{"formula": "Ti6InGe", "sg": "P-6m2", "xc": "DFT (PBEsol)", "enthalpy of formation [eV per atom]": -0.31}
{"formula": "Ta₂WSnS₈", "sg": "P3m1, trigonal", "xc": "rVV10", "remark": "without LO-TO splitting", "maximum zone-center phonon frequency (no LO-TO splitting) [cm⁻¹]": 390}
{"formula": "BaSr₂CaSe₄", "sg": "P2/m, monoclinic", "xc": "r2SCAN meta-GGA", "hole effective mass m_h* harmonically averaged over directions [m0]": 0.474}
{"formula": "MgCd2STe2", "sg": "Cm", "xc": "DFT (PBEsol)", "remark": "doubtful", "⟨ε_∞⟩": 7.002, "isotropically averaged refractive index n(λ → ∞)": 2.646}
{"formula": "AlN", "sg": "Fm3̄m, cubic", "case": "-3% biaxial strain in the (110) plane", "xc": "DFT (PBEsol)", "cell volume per atom [Å3/atom]": 7.9, "observed": "unstrained AlN (P63mc): volume 10.43 Å³/atom (diffraction)"}
{"formula": "InSc₃Ag₂", "sg": "P4/mmm, tetragonal", "xc": "DFT-LDA", "calculated VBM–CBM gap [eV]": 0.00}
{"formula": "In2SbTe", "sg": "P4/mmm", "xc": "WC", "density of electronic states g(E) within roughly 0.2 eV on either side of the Fermi level [states/eV per atom]": 0.339, "⟨v_F⟩ [10⁵ m/s]": 9.878}
{"formula": "Ag₅Sn", "sg": "P6̄2m, hexagonal", "case": "+2% biaxial strain in the (0001) plane", "xc": "HSE06 hybrid DFT", "density of electronic states g(E) within roughly 0.2 eV on either side of the Fermi level [states/eV per atom]": 0.289, "⟨σ_∥⟩ (tension positive) [GPa]": 2.678}
{"formula": "Ta₅Pt₃", "sg": "Cmmm, orthorhombic", "xc": "HSE06 hybrid DFT", "cell volume per atom [Å3/atom]": 16.7}
{"formula": "Y₃Ga₂InN₆", "sg": "C2/m, monoclinic", "xc": "r2SCAN meta-GGA", "remark": "doubtful", "⟨ε_∞⟩": 9.356, "isotropically averaged refractive index n(λ → ∞)": 3.059}
{"formula": "Fr2MoCuI6", "sg": "Fm-3m", "xc": "r2SCAN meta-GGA", "remark": "not the ground state", "lowest zone-centre optic mode frequency (negative when imaginary) [cm⁻¹]": -35.66}
{"formula": "Sr2AgGa", "sg": "Fm-3m", "xc": "r²SCAN-L", "density of electronic states g(E) within roughly 0.2 eV on either side of the Fermi level [states/eV per atom]": 0.829, "⟨v_F⟩ [10⁵ m/s]": 4.347}
{"formula": "CaNi₃In₂", "sg": "P6/mmm, hexagonal", "xc": "r2SCAN meta-GGA", "enthalpy of formation [eV per atom]": -0.19}
{"formula": "YSc₄InN₆", "sg": "Pm, monoclinic", "xc": "r²SCAN+D3(BJ)", "remark": "doubtful: it includes the strain energy of another functional's geometry", "mixing energy relative to Sc₅InN₆ and Y₅InN₆ in the P2/m structure [meV per atom]": 27.77}
{"formula": "HgZnCdSe₃", "sg": "Cc, monoclinic", "xc": "DFT (PBEsol)", "compression modulus [GPa]": 56}
{"formula": "Mg₂HgZn₂Se₅", "sg": "R3m, rhombohedral", "case": "+1% uniaxial strain along [11-20]", "xc": "HSE06 hybrid DFT", "a [Å]": 4.160, "length of lattice vector c [Å]": 51.17, "density ρ [g/cc]": 4.998, "mean nearest-neighbour distance [Å]": 2.529, "minimum first-shell distance around Se [Å]": 2.468, "distance from Se to its farthest first-shell neighbor [Å]": 2.646}